Computed values

| crystal | symmetry | system | experiment | method | result |
|---|---|---|---|---|---|
| face-centered cubic Ir | - | uniaxial strain ε = +3.6% along [001] | unstrained Ir (Fm-3m): volume = 14.15 Å³/atom (diffraction) | GFN1-xTB (tight binding) | volume 15.5 Å³ per atom |
| RuCu2 | I4/mmm | - | - | r²SCAN | resistivity times mean free path, ρλ (in the basal plane) 4.890 10⁻¹⁶ Ω m²; resistivity times mean free path, ρλ (along c) 18.06 10⁻¹⁶ Ω m² |